{"compound": "chalcopyrite silver aluminium diselenide", "space_group": "No. 122", "experiment": "volume = 23.83 Å³/atom (diffraction)", "method": "PET-OMAD-S (machine-learned potential)", "average volume per atom [Å³ per atom]": 24.1}
{"compound": "CuAuCdGeS₃Te", "space_group": "No. 1", "method": "PBEsol", "average volume per atom [Å³ per atom]": 22.4}